Calculated properties

| compound | symmetry | case | experiment | method | result |
|---|---|---|---|---|---|
| La$_{3}$Lu$_{2}$Al$_{3}$O$_{12}$ | Ia-3d | - | - | PBEsol ΔSCF, scaled to measurement | estimated energy of Ce³⁺'s lowest 4f-5d absorption 2.50 eV |
| RbW$_{2}$O$_{6}$ | Cmmm | - | - | DFT-HSE06 | volume 14.8 Å³/atom |
| BaLaInHfO$_{6}$ | Pc | - | - | DFT-r2SCAN | shear modulus 73 GPa; Young's modulus 189 GPa |
| K2Ca4AuSnSb2 | I4/mmm | - | - | r²SCAN+rVV10, with faces that a learned potential relaxed and DFT didn't | formation energy of a 5 nm particle, from slabs that a learned potential relaxed and DFT didn't -0.735 eV per atom |
| α-Mg$_{3}$Sb$_{2}$ | - | spin polarization neglected | Mg3Sb2 (P-3m1): density = 4.09 g/cm³ | r²SCAN+rVV10 | density 4.05 g/cm³; cohesive energy 2.69 eV/atom |
| Ca$_{4}$GeSi (101) surface | P4/mmm | - | - | DFT-r2SCAN | adsorption energy of NH2 by r2SCAN -0.04 eV |
| full-Heusler Co$_{2}$CrGe (110) surface | - | slab: large | - | learned potential, on a structure that it relaxed and DFT didn't | adsorption energy of N by a learned potential, on a structure that it relaxed and DFT didn't -1.31 eV; adsorption energy of O by a learned potential, on a structure that it relaxed and DFT didn't -1.11 eV; adsorption energy of N less that of O by a learned potential, on a structure that it relaxed and DFT didn't -0.20 eV |
| NaHf$_{2}$Ta$_{4}$Bi$_{2}$ | I4/mmm | - | - | DFT-r2SCAN | computed band gap 0.00 eV |